Q: What does HSE06 give for olivine lithium iron phosphate?
A: The energy of formation is -2.27 eV/atom.
Experiment gives it a formation enthalpy of -1616 kJ/mol (triphylite, 298 K).

Task: estimate the r2SCAN result for LuPtPb (F-43m, #216).
Answer: net moment 0.00 μB/atom

Q: What does HSE06 give for CaFe2O4-type strontium yttrium oxide?
A: The calculated least direct gap is 5.31 eV and the calculated band gap with spin-orbit coupling is 5.31 eV.
Measurements on it find a band gap of 6.1 eV (vacuum-ultraviolet reflectance).

Q: What does r2SCAN give for the (321) surface of SnSiO4 (I41md)?
A: The surface energy is 1.01 J/m2.

Task: estimate the r2SCAN+rVV10 result for CsLiUSe3 (Cmcm, #63).
Answer: shear modulus 19 GPa and Young's modulus 47 GPa

Task: estimate the r2SCAN result for Al8CO4N4 (P3, #143).
Answer: energy of formation -2.11 eV/atom

Q: What does HSE06 give for PbSi2O5 (P2_1/c, #14)?
A: The calculated band gap is 5.27 eV.

Task: estimate the HSE06, as a correction to r2SCAN+rVV10 result for the (001) surface of InBrCl2 (C2/m).
Answer: ionisation energy by HSE06 8.34 eV and electron affinity by HSE06 at the most stable face 4.14 eV